YPO4 (I41/amd): calculated and measured properties

Lattice thermal conductivity at 300 K. Calculations give 16.47 W/(m K) with Boltzmann equation in PET-MAD, on a structure that the potential relaxed and DFT didn't, by the Boltzmann equation in a learned potential. Measurements give 12.02 W/(m K) (thermal conductivity, polycrystal, 98% dense, 293 K, from thermal diffusivity and specific heat).